First-principles data

PET-OMat-S+D3(BJ) (machine-learned potential) gives ceria (cerium dioxide) (+2% biaxial strain in the (001) plane) a volume of 13.7 Å³ per atom. When unstrained CeO2 (Fm-3m) is measured, the volume is 13.18 Å³/atom (298 K, diffraction).